Band gap, by material and method

### CeNi2Sn2 (P4/nmm)
| source | value | notes |
|---|---|---|
| HSE06 hybrid DFT | 0.00 eV | calculated |
| r2SCAN meta-GGA | 0.00 eV | calculated |
| experiment | 0 eV | CaBe2Ge2 type, a metal, no gap |

### NiO (R-3m)
| source | value | notes |
|---|---|---|
| r2SCAN meta-GGA | 2.31 eV | calculated |
| mBJ | 4.47 eV | calculated |
| DFT (PBEsol) | 0.70 eV | calculated |
| optB88-vdW+U | 3.15 eV | calculated |
| DFT-LDA | 0.56 eV | calculated |
| experiment | 4.0 eV | powder, O K-edge x-ray emission and absorption |
| experiment | 3.5 eV | 4 K, optical reflectivity |
| experiment | 3.86 eV | powder, diffuse reflectance |

### C14 YOs2 (P63/mmc)
| source | value | notes |
|---|---|---|
| r2SCAN+rVV10 | 0.00 eV | calculated |
| DFT-LDA | 0.00 eV | calculated |
| DFT (PBEsol) | 0.00 eV | calculated |
| DFT (PBE) | 0.00 eV | calculated |
| r2SCAN meta-GGA | 0.00 eV | calculated |
| experiment | 0 eV | C14, a metal, no gap |

### BP (F-43m)
| source | value | notes |
|---|---|---|
| HSE06 hybrid DFT | 1.96 eV | calculated |
| r2SCAN+rVV10 | 1.37 eV | calculated |
| dielectric-dependent hybrid r2SCAN | 2.01 eV | calculated |
| experiment | 2.0 eV | zinc blende |
| experiment | 2.1 eV | - |
| experiment | 2.02 eV | zinc blende, single crystal, 298 K, indirect, photo-emf at Au contact |

### YbCdSn (P-62m)
| source | value | notes |
|---|---|---|
| DFT (PBEsol) | 0.00 eV | calculated |
| HSE03 | 0.00 eV | calculated |
| HSE06 hybrid DFT | 0.00 eV | calculated |
| r2SCAN+SOC | 0.00 eV | calculated |
| r2SCAN meta-GGA | 0.00 eV | calculated |
| experiment | 0 eV | a metal, no gap |

### Sc3CoC4 (Immm)
| source | value | notes |
|---|---|---|
| r2SCAN meta-GGA | 0.00 eV | calculated |
| optB88-vdW | 0.00 eV | calculated |
| DFT (PBEsol) | 0.00 eV | calculated |
| DFT (PBE) | 0.00 eV | calculated |
| DFT-LDA | 0.00 eV | calculated |
| experiment | 0 eV | a metal, no gap |

### Ce2Sn5 (Cmmm)
| source | value | notes |
|---|---|---|
| r2SCAN meta-GGA | 0.00 eV | calculated |
| r2SCAN+rVV10 | 0.00 eV | calculated |
| experiment | 0 eV | a metal, no gap |

### weissbergite (TlSbS2) (P-1)
| source | value | notes |
|---|---|---|
| SCAN | 1.63 eV | calculated |
| v2-sregTM | 1.65 eV | calculated |
| r2SCAN meta-GGA | 1.72 eV | calculated |
| DFT (PBE) | 1.41 eV | calculated |
| HSE06+D3 | 1.68 eV | calculated |
| experiment | 1.67 eV | direct |

### MgAgSb (I-4c2)
| source | value | notes |
|---|---|---|
| HSE06 hybrid DFT | 0.30 eV | calculated |
| r2SCAN meta-GGA | 0.24 eV | calculated |
| r2SCAN+rVV10 | 0.27 eV | calculated |
| r2SCANh | 0.55 eV | calculated |
| experiment | 0.16 eV | estimate from experiment |

### NaCl-type HoBi
| source | value | notes |
|---|---|---|
| rev-vdW-DF2+U | 0.00 eV | calculated |
| r2SCAN meta-GGA | 0.00 eV | calculated |
| WC | 0.00 eV | calculated |
| DFT (PBE) | 0.00 eV | calculated |
| DFT (PBEsol) | 0.00 eV | calculated |
| experiment | 0 eV | metallic, no gap |

### Cu2S (P63/mmc)
| source | value | notes |
|---|---|---|
| HSE06+D3 | 0.00 eV | calculated |
| experiment | 1.2 eV | hexagonal, p-type |

### vacancy-ordered double perovskite Cs2PtBr6 (Fm-3m)
| source | value | notes |
|---|---|---|
| PBE0 | 3.10 eV | calculated |
| DFT (PBE) | 1.42 eV | calculated |
| DFT (PBEsol) | 1.25 eV | calculated |
| HSE06 hybrid DFT | 2.26 eV | calculated |
| r2SCAN meta-GGA | 1.58 eV | calculated |
| experiment | 1.88 eV | optical gap, powder |

### TiSn2O4 (P42/mbc)
| source | value | notes |
|---|---|---|
| PBE0 | 2.69 eV | calculated |
| G₀W₀@r2SCAN, by G0W0, as the ionisation rates use it | 2.41 eV | calculated |
| r2SCAN meta-GGA | 1.23 eV | calculated |
| GW (G₀W₀@r2SCAN) | 2.47 eV | calculated |
| HSE06 hybrid DFT | 1.96 eV | calculated |
| experiment | 1.5 eV | optical gap, roughly, the onset of the photovoltage, at an unstated temperature, by surface photovoltage spectroscopy, on a powder |

### MgHg2 (I4/mmm)
| source | value | notes |
|---|---|---|
| r2SCAN meta-GGA | 0.00 eV | calculated |
| DFT (PBE) | 0.00 eV | calculated |
| DFT (PBEsol) | 0.00 eV | calculated |
| MS2 | 0.00 eV | calculated |
| DFT-LDA | 0.00 eV | calculated |
| experiment | 0 eV | tI6 (MoSi2), a metal, no gap |

### LiCaAlF6 (LiCAF)
| source | value | notes |
|---|---|---|
| HSE06 hybrid DFT | 10.22 eV | calculated |
| r2SCAN meta-GGA | 8.81 eV | calculated |
| PBE0 | 10.89 eV | calculated |
| DFT-LDA | 7.30 eV | calculated |
| DFT (PBEsol) | 7.77 eV | calculated |
| experiment | 10.7 eV | optical gap, optical absorption edge |
| experiment | 12.65 eV | Li2ZrF6 type |

### CsGaSe3 (P21/c)
| source | value | notes |
|---|---|---|
| r2SCAN meta-GGA | 2.11 eV | calculated |
| mBJ | 2.61 eV | calculated |
| DFT (PBEsol) | 1.61 eV | calculated |
| HSE06 hybrid DFT | 2.73 eV | calculated |
| DFT-LDA | 1.51 eV | calculated |
| experiment | 2.17 eV | optical gap, at an unstated temperature, by diffuse reflectance, on a powder |